crystal & space group & system & theory & remark & result & lab value \\
\hline
tetragonal Ir-Rh compound Ir5Rh4 (001) & I4/mmm, tetragonal & thickness t = 7.6 Å & r2SCAN meta-GGA & - & density of states N(E) averaged over approximately EF ± 0.2 eV 1.535 states/eV per atom & - \\
Ba2SrUO6 & R-3 & neutral Ba vacancy, 30-atom cell & EV93 & - & total spin magnetic moment of the cell 1.999 Bohr magnetons; maximum local spin moment 0.161 Bohr magnetons & - \\
tetragonal TiTa2NbC4 (titanium tantalum niobium carbide) & P4mm, tetragonal & (110) surface, thickness t = 8.8 Å & HSE06 hybrid DFT & - & density of states N(E) averaged over approximately EF ± 0.2 eV 0.244 states/eV per atom & - \\
monoclinic MgSnFeF6 (magnesium tin iron fluoride) & C2, monoclinic & neutral fluorine monovacancy (site 1 of 3), supercell size: 27 atoms & HSE03 & - & theoretical HOMO-LUMO energy gap ΔEHL 1.764 eV; total spin magnetic moment of the cell 11 Bohr magnetons; maximum local spin moment 3.557 Bohr magnetons & - \\
hexagonal CeCo3B2 (cerium cobalt boride) & P6/mmm, hexagonal & neutral cobalt on the boron site, 36-site supercell, all Δμ = 0 relative to the elemental phases & DFT (PBEsol) & - & E_form 2.15 eV & - \\
monoclinic Ba3Ga2GeSi & C2/c, monoclinic & - & r2SCAN meta-GGA & - & mean atomic volume 30.9 Å3/atom & - \\
tetragonal Ta-Pd-Zn compound TaPd5Zn4 & P4/mmm, tetragonal & neutral zinc monovacancy (site 1 of 2), supercell size: 40 atoms & r2SCAN meta-GGA & - & maximum change in position of a host atom 0.095 Å & - \\
monoclinic InGaAlN3 (indium gallium aluminum nitride) & Cc, monoclinic & mercury-for-indium substitution, 1/6 substitution & HSE06 hybrid DFT & doubtful: it includes the strain energy of another functional's geometry & ΔE_sub 3.86 eV & - \\
monoclinic W2Mo3S6Se4 & Cm, monoclinic & 2D slab, thickness of 2 layers & optB88-vdW & - & directionally averaged hole effective mass (harmonic mean) 1.141 m0 & - \\
wolframite-type FeVO4 & P2/c, monoclinic & - & PBEsol+U & not the ground state & directionally averaged hole effective mass (harmonic mean) 0.844 m0; maximum local spin moment 4.195 Bohr magnetons & FeVO4 (P-1): ordered moment 4.51 μB (for Fe, the largest of three sites, along the ellipse's major axis, at 2 K, by neutron diffraction) \\
epsilon-Ni3N & - & phosphorus-for-nitrogen substitution, x_P = 16.7% & PBEsol+DMFT & - & largest screened d-shell local moment in the paramagnetic phase 0.102 Bohr magnetons; max. instantaneous d moment 1.078 Bohr magnetons & - \\
rhombohedral RbErO2 (rubidium erbium oxide) & R-3m, rhombohedral & zirconium-for-erbium substitution, 1/7 substitution & OFR2 & - & total spin magnetic moment of the cell 17 Bohr magnetons; maximum local spin moment 2.738 Bohr magnetons & - \\
KMnF3 & P21/m & (100) surface, 8.8 Å film & HSEsol & not the ground state & magnetization M 1.00 μ_B/atom & - \\
orthorhombic Ga8PAs7 & Fmm2, orthorhombic & neutral gallium on the arsenic site (site 2 of 3), supercell size: 32 atoms & DFT (PBEsol) & - & theoretical HOMO-LUMO energy gap ΔEHL 0.000 eV & - \\
monoclinic Ag-Cu compound Ag4Cu & C2/c, monoclinic & - & PET-MAD-S 1.6 (machine-learned potential) & - & mean atomic volume 16.3 Å3/atom & - \\
Zr2AgIn & P4/mmm & - & r2SCAN meta-GGA & - & unit cell dimension a 3.138 Å; lattice parameter c 8.448 Å & - \\
L12 Ni3Ge (311) & Pm-3m, cubic & thickness t = 4.3 Å & DFT (PBEsol) & - & γ_surf 2.19 J/m2 & - \\
cubic Ra2TlTaO6 (radium thallium tantalum oxide) & Fm-3m, cubic & (110) surface, thickness t = 9.0 Å & DFT (PBEsol) & doubtful: the cell isn't fully relaxed & ionization potential 5.55 eV & - \\
orthorhombic Pt-Pd-Cu compound PtPd4Cu3 & Pmma, orthorhombic & neutral palladium on the platinum site, supercell size: 32 atoms & DFT-LDA & - & density of states N(E) averaged over approximately EF ± 0.4 eV 0.940 states/eV per atom & - \\
tetragonal YSc2In2N5 (yttrium scandium indium nitride) & I4/mmm, tetragonal & - & PET-OMAD-S (machine-learned potential) & - & lowest Γ-point phonon frequency excluding acoustic modes (imaginary reported as negative) 90.71 cm^-1 & - \\
tetragonal Ni-Cu-Al compound NiCuAl2 (110) & P4/mmm, tetragonal & thickness t = 8.2 Å & r2SCAN meta-GGA & - & density of states N(E) averaged over approximately EF ± 0.2 eV 0.356 states/eV per atom & - \\
orthorhombic Al2BiSbO8 & Cmmm, orthorhombic & mercury-for-aluminum substitution, 1/4 substitution & HSE06 hybrid DFT & - & theoretical widest DOS gap near the Fermi level EF 1.092 eV; theoretical HOMO-LUMO energy gap ΔEHL 0.000 eV & - \\
tetragonal Sc2HfNbGe2 (scandium hafnium niobium germanide) & P-4m2, tetragonal & - & DFT (PBEsol) & - & mean atomic volume 19.2 Å3/atom & - \\
TaIrRh & P63/mmc & (10-10) surface, 7.6 Å film & r2SCAN meta-GGA & - & theoretical band gap Eg 0.00 eV & - \\